Computed values

PET-OMat-S+D3(BJ) (machine-learned potential) predicts that beta-BiI in C2/m (+2.25% uniaxial deformation along [100]) has a volume of 40 Å³ per atom. Measurements on unstrained BiI (C2/m) find a volume of 39.78 Å³/atom (diffraction).
DFT (PBE) predicts that BiInN₂ in R3̄m has a shear modulus (Hill average) of 66.02 GPa, a Young's modulus (Hill average) of 170.7 GPa, an elastic constant C11 of 229.6 GPa, an elastic constant C12 of 96.53 GPa, an elastic constant C13 of 84.80 GPa and an elastic constant C33 of 245.3 GPa.
SevenNet-0 (machine-learned potential) predicts that Na₄TeO₅ in P1̄ has a volume of 13 Å³ per atom. Experiment gives it a volume of 11.88 Å³/atom (diffraction).
MACE-MPA-0 (machine-learned potential) predicts that SrAl₂HfO₆ in P3̄m1 (remark: without LO-TO splitting) has a top optical phonon of 927 cm⁻¹.
optB88-vdW predicts that SiGe in P63/mmc (remark: doubtful) has a density of states within about 0.2 eV of the Fermi level of 0.359 states/eV per atom.
DFT (PBE) predicts that Hg₃SeTe₂ in C222 (keeping the Cd₃SeTe₂ lattice) has a density of states within about 0.2 eV of the Fermi level of 0.039 states/eV per atom.
DFT (r2SCAN) gives MAX-phase Mo₂GaC ((0001)-plane biaxial strain: +1.5%) a density of states within about 0.2 eV of the Fermi level of 0.532 states/eV per atom.
SevenNet-0 (machine-learned potential) predicts that Sr₂SbNbO₆ in P4/mmm (remark: without LO-TO splitting) has a top optical phonon of 563 cm⁻¹.
r2SCAN+rVV10 gives ordered MoS₀.₅Se₀.₅Te in P3m1 ((0001)-plane biaxial strain: +1%) a lattice constant a of 3.418 Å, a lattice constant c of 13.43 Å, a density of 6.823 g/cm³, a mean distance to the nearest neighbour of 2.599 Å, a shortest distance from Se to its first shell of neighbours of 2.566 Å and a longest distance from Se to its first shell of neighbours of 2.566 Å.
DFT-LDA gives Al2PAs in R3m (remark: without LO-TO splitting) a top optical phonon of 445 cm⁻¹.
PBE+D3 gives Ag₂S in Fm3̄m a volume of 20 Å³ per atom. Experiment gives Ag2S (P21/c) a volume of 18.95 Å³/atom (diffraction).
DFT (PBEsol) gives Mg₂CdBeS₄ in Cm an energy of formation of -1.1 eV per atom.